Calculated properties

zirconium titanate (space group No. 119), uniaxial [001] strain of -1.5%
functional: CHGNet 0.3.0 (machine-learned potential)
remark: without LO-TO splitting
top optical phonon: 585 cm-1
lab value: unstrained ZrTiO4 (alloy, Pbcn): highest zone-centre phonon = 799 cm⁻¹ (Raman spectroscopy)

TiMoB₄ (space group No. 47)
functional: MACE-MPA-0 (machine-learned potential)
remark: without LO-TO splitting
top optical phonon: 837 cm-1

PdAuSn₈ (space group No. 21)
functional: PET-OMAD-S (machine-learned potential)
remark: without LO-TO splitting
top optical phonon: 157 cm-1

α-quartz silica (space group No. 152)
functional: PBE
remark: without LO-TO splitting
top optical phonon: 1128 cm-1
lab value: highest zone-centre phonon = 1157 cm⁻¹ (1.5 K, infrared reflectivity fit)

In2GaAl2P5 (space group Cm)
functional: GFN1-xTB (tight binding)
remark: without LO-TO splitting
top optical phonon: 397 cm-1

CuCoAl (space group No. 47)
functional: PET-OMat-S (machine-learned potential)
remark: without LO-TO splitting
top optical phonon: 415 cm-1

Mn₂PtNi (space group No. 47), +1% biaxial strain parallel to (001)
functional: LDA
remark: doubtful; without LO-TO splitting
top optical phonon: 296 cm-1

tetragonal barium titanate (space group No. 99)
functional: PBEsol
remark: without LO-TO splitting
top optical phonon: 516 cm-1
lab value: highest zone-centre phonon = 515 cm⁻¹ (single crystal, Raman)

FeCo₂PtNi₄ (space group No. 115)
functional: MACE-MPA-0 (machine-learned potential)
remark: without LO-TO splitting
top optical phonon: 242 cm-1

Sc₃AlN₄ (space group No. 65)
functional: PET-MAD-S 1.6+D3(BJ) (machine-learned potential)
remark: without LO-TO splitting
top optical phonon: 721 cm-1

In2TeSe (space group R3m)
functional: PBE+D3(BJ)
remark: without LO-TO splitting
top optical phonon: 207 cm-1

Hf₂SSe₃ (space group No. 156), +1% biaxial strain parallel to (0001)
functional: r2SCAN+rVV10
remark: without LO-TO splitting
top optical phonon: 300 cm-1